First-principles data

We ran DFT (PBEsol) on W2RuCu [#65] and found that its lowest optical phonon at the zone centre (negative if imaginary) is 49.91 cm⁻¹, its electron-phonon coupling constant λ is 0.440 and its electrons' mean free path at 300 K is 7.490 nm.
We ran DFT (r2SCAN) on ZrAl2Ga [I4/mmm] and found that its density of states within about 0.2 eV of the Fermi level is 0.287 states/eV per atom and its mean Fermi velocity is 7.271 10⁵ m/s.
We ran DFT (r2SCAN) on LaCeIr2Ga6 [Amm2] (+2% biaxial strain in the (001) plane) and found that its longest distance from La to its first shell of neighbours is 3.409 Å and its strain normal to the (001) plane is -2.320 %.
When SrMg2Ti2O7 [#44] (external pressure of 12 GPa) is calculated with rigid-ion Morse (force field) (remark: doubtful), the volume is 11 Å³/atom.
We ran AM05 on Cs2BiOF5 [#107] and found that its mean electron mass is 1.29 m_e.
When In3AlAs3Bi [#160] is calculated with DFT (r2SCAN), the density of states within about 0.2 eV of the Fermi level is 0.056 states/eV per atom.
We ran AM05 on quaternary Heusler MnCoNiSn (-1% isotropic strain within the (001) plane) and found that its density of states within about 0.2 eV of the Fermi level is 0.841 states/eV per atom, its mean Fermi velocity is 3.345 10⁵ m/s, its spin polarisation near the Fermi level is -42.47 %, its largest spin moment on one atom is 3.320 μB, its energy relative to the unstrained cell is -0.280 meV/atom and its mean in-plane stress, positive in tension is 0.286 GPa.
We ran hybrid DFT (HSE06) on Sr2CaAl [#99] and found that its energy of formation is -0.1 eV/atom.
When InGa2P2As [#119] (external pressure of 2 GPa) is calculated with PET-MAD-S 1.6 (machine-learned potential), the volume is 22 Å³/atom.
We ran DFT (PBEsol) on ordered Cd0.75Zn0.25O [#6] (sheared by +5.4% between the [001] and [010] axes) (remark: without LO-TO splitting) and found that its top optical phonon is 496 cm-1.
We ran DFT (PBEsol) on Ga4N2PSb [#8] and found that its volume is 19 Å³/atom.
When TaNbPd [#129] is calculated with hybrid DFT (HSE06), the density of states within about 0.4 eV of the Fermi level is 0.611 states/eV per atom.
We ran HSE03 on Hf2Ti2BiSb [#107] and found that its volume is 21 Å³/atom.
When NaIrS2 [R3m] is calculated with DFT (r2SCAN), the lattice constant a is 3.639 Å, the lattice constant c is 18.98 Å, the density is 6.392 g/cm³ and the mean distance to the nearest neighbour is 2.523 Å.
Experimentally, VRu (Pm-3m) has a volume of 13.37 Å³/atom (diffraction). When B2 VRu is calculated with PET-OMat-S (machine-learned potential), the volume is 14 Å³/atom.
When ordered Mg0.25Cd0.75S0.5Se0.5 [#160] (+1% isotropic strain within the (0001) plane) is calculated with r2SCAN+SOC, the energy relative to the unstrained cell is 1.742 meV/atom and the mean in-plane stress, positive in tension is 1.313 GPa.
We ran r2SCAN+rVV10 on VSTe [#156] (remark: without LO-TO splitting) and found that its top optical phonon is 325 cm-1.
We ran hybrid DFT (HSE06) on Cu2CdGeS2Te2 [#5] and found that its volume is 24 Å³/atom.
When In3Cr2NiO6 [#12] is calculated with PET-OMat-S (machine-learned potential) (remark: not the ground state), the shear modulus (Hill average) is 60.26 GPa, the Young's modulus (Hill average) is 155.7 GPa, the highest zone-centre vibration of the computed cell is 595.5 cm⁻¹, the energy of mixing from InCrO2 and InNiO2 in the R-3m structure is -24.39 meV/atom, the Poisson's ratio (Hill average) is 0.291 and the longitudinal speed of sound in a polycrystal is 5.686 km/s.
When LaOH [#216] is calculated with DFT (LDA), the mean electronic relative permittivity is 5.021, the long-wavelength refractive index (mean over directions) is 2.241 and the birefringence (extraordinary less ordinary index) is 0.000.
We ran DFT (LDA) on ordered Ga0.5Al0.5As0.75Sb0.25 [#35] and found that its lowest optical phonon at the zone centre (negative if imaginary) is 64.73 cm⁻¹.
We ran PBEsol+D3(BJ) on Sr2IrH5 [I4mm] (+1.2% uniaxial strain along [001]) and found that its lowest optical phonon at the zone centre (negative if imaginary) is 120.2 cm⁻¹.
When HfTi2S6 [#162] (-1.5% isotropic strain within the (0001) plane) is calculated with vdW-DF-cx (remark: without LO-TO splitting), the top optical phonon is 360 cm-1.
We ran AM05 on AuAg4Sn [#12] and found that its calculated band gap is 0.0 eV.
We ran PET-MAD-S 1.6 (machine-learned potential) on ordered In0.25Ga0.75As0.5P0.5 [#38] and found that its mean lattice thermal conductivity at 300 K is 23.72 W/(m K) and its mean lattice thermal conductivity at 300 K with a single isotope of each element is 24.04 W/(m K).
We ran r2SCAN+D3(BJ) on Ba2CaTa2O8 [#166] and found that its mean electron mass is 0.46 m_e.
We ran DFT (PBEsol) on ordered ZrWAl0.75Ga0.25 [#38] and found that its density of states within about 0.4 eV of the Fermi level is 0.491 states/eV per atom.
When ordered MoAs0.25P1.75 [#156] is calculated with DFT (PBEsol), the energy of formation is -0.5 eV/atom.
We ran DFT (PBEsol) on ScZr2Zn [I-4m2] (remark: without LO-TO splitting) and found that its top optical phonon is 234 cm-1.
When MgB2O4 (magnesium metaborate) [#15] is calculated with DFT (PBEsol) (remark: doubtful), the hole mass (harmonic mean over directions) is 3.483 m_e.
We ran AM05 on TaRuSi [#63] (with the lattice vectors of TaCoSi) and found that its density of states within about 0.2 eV of the Fermi level is 0.764 states/eV per atom.
When BeZnS2 [#156] is calculated with DFT (LDA), the calculated band gap is 3.0 eV.